Calculated properties

Formula; Symmetry; System; Theory; Remark; Result; observed
Sr2CaMgCu4Sb4; C2/m, No. 12; -; DFT (r2SCAN); -; theoretical band gap 0.00 eV; -
MgHfPtZn; P42/mmc, No. 131; +2.4% biaxial strain in the (001) plane; hybrid DFT (HSE06); -; "density of states within about 0.2 eV of the Fermi level 0.307 states/eV per atom; energy relative to the unstrained cell 13.18 meV/atom; mean in-plane stress, positive in tension 5.149 GPa"; -
Pd3NiAu2; P4/mmm, No. 123; spins alternating (110) planes; MS-PBEl; -; net magnetic moment 0.00 μB/atom; -
C18H14O2S2; P-1, No. 2; at 1 GPa; SCC-DFTB+LJ (tight binding); doubtful; mean electron effective mass 3.66 m_e; -
Na4ZnAs2; R-3m, No. 166; -; DFT-PBEsol; -; volume 26.6 Å³/atom; -
CoAu3; Pm-3m, No. 221; -; EAM (force field); not the ground state; "shear modulus (Hill average) 42.45 GPa; Young's modulus (Hill average) 118.1 GPa; elastic constant C11 212.4 GPa; elastic constant C12 163.5 GPa; elastic constant C44 61.41 GPa; Poisson's ratio (Hill average) 0.391"; -
Ni2SSe; Cmmm, No. 65; -; hybrid DFT (HSE06); doubtful: it includes the strain energy of another functional's geometry; energy relative to the P-4m2 order 26.33 meV/atom; -
SrSn2Te3; Immm; -; DFT-PBEsol; -; mean electron effective mass 0.12 m_e; -
Pb4Hg2Se5Te; P-3m1, No. 164; -; DFT (r2SCAN); -; formation energy -0.48 eV/atom; -
TaW3; Immm, No. 71; +3% biaxial strain in the (100) plane; DFT (r2SCAN); -; volume 17.0 Å³/atom; -
uranium nitride chloride; P4/nmm, No. 129; +3% uniaxial strain along [001]; DFT-PBEsol; doubtful; "density of states within about 0.2 eV of the Fermi level 1.699 states/eV per atom; spin polarisation near the Fermi level 99.08 %"; -
Ag4NiPtSe4; Cm, No. 8; -; DFT-PBEsol; -; formation energy -0.11 eV/atom; -
foordite (Nb2SnO6); -; -; DFT-PBEsol; -; formation energy -2.49 eV/atom; -
In2CS; P-4m2, No. 115; -; rMGGAC; -; hole mass (harmonic mean over directions) 0.256 m_e; -
Na2AgPd3Al4; P-4m2, No. 115; -; DFT-PBEsol; -; formation energy -0.36 eV/atom; -
Ag2Sb2MnSe6; C2/c, No. 15; -; r²SCAN+rVV10; doubtful: it includes the strain energy of another functional's geometry; formation energy -0.33 eV/atom; -
C16H22Se8; P-1, No. 2; -; rVV10; -; lowest optical phonon at the zone centre (negative if imaginary) 29.88 cm⁻¹; -
AgIn5; Cmmm, No. 65; -1.6% biaxial strain in the (100) plane; DFT (r2SCAN); -; "lattice constant a 4.646 Å; lattice constant b 13.84 Å; lattice constant c 4.488 Å; density 7.849 g/cm³; mean distance to the nearest neighbour 3.156 Å; shortest distance from Ag to its first shell of neighbours 3.149 Å"; -
La3In4Ge2; C2/m, No. 12; -3% biaxial strain in the (001) plane; hybrid DFT (HSE06); -; theoretical band gap 0.00 eV; -
Ca2MgTl4Al2; P-1, No. 2; P-1 order with 67% unlike pairs; PET-OMAD-S (machine-learned potential); -; volume 24.6 Å³/atom; -
La2TaNbN4O2; Pm, No. 6; -; hybrid DFT (HSE06); -; "density 7.994 g/cm³; mean distance to the nearest neighbour 2.057 Å; lattice constant a 5.672 Å; lattice constant b 4.064 Å; lattice constant c 5.765 Å; β of the conventional cell 90.56 °"; -
C14H8S2; P21/c, No. 14; on the lattice of C14H8Se2; HSE06+D3(BJ); -; "theoretical smallest direct gap 3.491 eV; shear modulus (Hill average) 3.14 GPa; Young's modulus (Hill average) 8.17 GPa; Poisson's ratio (Hill average) 0.301"; unstrained C14H8S2 (P21/c): optical gap = 3.25 eV (powder, absorption edge in diffuse reflectance)
NpIr2Si2; P4/nmm; +2.25% uniaxial strain along [001], other dimensions held; r²SCAN+SOC; not the ground state; "density of states within about 0.2 eV of the Fermi level 0.875 states/eV per atom; largest spin moment on one atom 3.428 μB; largest orbital moment on one atom, in size 2.360 μB"; -
LaTa2Ge2; I4/mmm; +1.5% biaxial strain in the (100) plane; DFT-PBEsol; -; volume 20.4 Å³/atom; -
Hf4ZrRh; P4/mmm; -0.5% uniaxial strain along [001]; DFT (r2SCAN); -; theoretical band gap 0.00 eV; -
IrCo4Ni3; C2/m, No. 12; -; DFT-PBEsol; -; "density of states within about 0.2 eV of the Fermi level 1.177 states/eV per atom; spin polarisation near the Fermi level -54.83 %; largest spin moment on one atom 1.742 μB"; -
Ir5Sn2; P4/mmm, No. 123; -; HISS; "doubtful: it relaxed to a cell whose proportions differ from the given one's by over 8%; without LO-TO splitting"; highest zone-center phonon frequency 228 cm-1; -
RbCoO2; P63/mmc, No. 194; -; DFT-PBEsol; doubtful; static dielectric constant 12.1; -
BAl6P2As5; Imm2, No. 44; +1% biaxial strain in the (001) plane; GFN1-xTB (tight binding); -; volume 20.4 Å³/atom; -
Hg2InBi5; Cm; -; DFT-PBEsol; -; volume 28.7 Å³/atom; -
Ge7Si2C3; P3m1; -; PET-OMAD-S (machine-learned potential); -; lowest optical phonon at the zone centre (negative if imaginary) 37.28 cm⁻¹; -
CoPtPd2Si5; P3m1, No. 156; -1.5% uniaxial strain along [0001]; DFT (r2SCAN); -; mean transverse strain 0.578 %; -